DFT results

Task: estimate the PBEsol result for ordered MgScAl₀.₅Ga₀.₅O₄ (Pm, #6).
Answer: calculated band gap 3.8 eV

Q: What does PBE0@PBE give for HfCl4 (P2/c)?
A: The calculated band gap is 6.2 eV.

Task: estimate the PBEsol result for ordered Al₀.₂₅Sc₀.₅In₀.₂₅N (I4/mmm, #139).
Answer: calculated band gap 0.7 eV

Task: estimate the LDA result for a (110) slab of alpha-tin (9.4 Å film with H-terminated surfaces).
Answer: calculated band gap 0.2 eV
Experimentally, bulk Sn (Fd-3m) has a band gap of 0 eV (at an unstated temperature).

Task: estimate the HSE06@PBE result for a (11-20) slab of ordered GaP₀.₅As₀.₅ (P3m1, #156) (film thickness 3.9 Å).
Answer: calculated band gap 2.6 eV
Experiment gives bulk GaP0.5As0.5 (alloy, F-43m) a band gap of 2.0 eV (300 K).

Task: estimate the rev-vdW-DF2 result for a sheet of α-GeSe (Pnma) (3 layers).
Answer: calculated band gap 0.9 eV
Experiment gives GeSe (Pnma) a band gap of 1.26 eV (nanostructure, 4 layers, diffuse reflectance).

Q: What does PBEsol give for a film, in (11-20) orientation, of AlCu intermetallic (≈8-Å-thick layer)?
A: The calculated band gap is 0.0 eV.

Task: estimate the LAK result for yttrium scandium aluminum nitride (Y₂Sc₂AlN₅) (Cm, #8).
Answer: calculated band gap 1.1 eV

Task: estimate the PBE result for a (11-20) slab of anti-CdI2-type dititanium oxide (P-3m1, #164) (film thickness 4.4 Å).
Answer: calculated band gap 0.0 eV

Q: What does RPBE give for a (110) slab of MoFeCuMg intermetallic (P4mm, #99) (film thickness 3.7 Å)?
A: The calculated band gap is 0.0 eV.

Q: What does HSE06@PBE give for ordered In₀.₅Ga₀.₅S₀.₅Se₀.₅ (P6₃mc, #186)?
A: The calculated band gap is 1.6 eV.

Task: estimate the rSCAN result for NbCoPb (F-43m).
Answer: calculated band gap 1.1 eV

Q: What does HSE06@PBE give for a 2D slab of epsilon-gallium(II) selenide (layer count 3)?
A: The calculated band gap is 2.0 eV.
In experiments on GaSe (monolayer, P-6m2), the band gap is 3.5 eV (monolayer, film, scanning tunnelling spectroscopy).

Q: What does HSEsol give for a sheet of Sb2S3 (R-3m) (2 layers)?
A: The calculated band gap is 0.9 eV.
In experiments on bulk Sb2S3 (Pnma), the band gap is 1.78 eV (direct).

Task: estimate the HSE06 result for a 2D slab of BiSbSTe₂ (R3m, #160) (layer number N = 1) (remark: doubtful: the step to a band edge, which was taken from another method's bands, may not hold here).
Answer: calculated band gap 1.7 eV

Q: What does r2SCAN+D3(BJ) give for a 2D slab of arsenic tritelluride (As₂Te₃) (C2/m, #12) (layer number N = 1)?
A: The calculated band gap is 0.8 eV.
In experiments on bulk As2Te3 (monoclinic, C2/m), the band gap is 1.0 eV (0 K).